Computed values

With PET-OMAD-S+D3(BJ) (machine-learned potential), we obtain for a (010)-oriented In2Sc2YN5 surface (space group Imm2) (thickness t = 9.4 Å) a γ_surf of 1.5 J m⁻².

Calculations on WNbTa4C2N4 (space group Imm2) with revPBE yield a DOS within ~0.4 eV of EF of 0.150 states/eV per atom.

With DFT (LDA), we obtain for the (10-10) surface of alpha-quartz SiO2 (space group P3121) (10.0 Å film) a calculated lowest direct bandgap of 3.994 eV. Experiment gives bulk SiO2 (P42/mnm) an optical gap of 8.75 eV (single crystal, 290 K, optical absorption threshold).

Calculations on a (010)-oriented MoHf surface (space group Cmmm) (thickness t = 14.7 Å) with rev-vdW-DF2 (remark: doubtful: it includes the strain energy of another functional's geometry) yield a γ_surf of 1.9 J m⁻².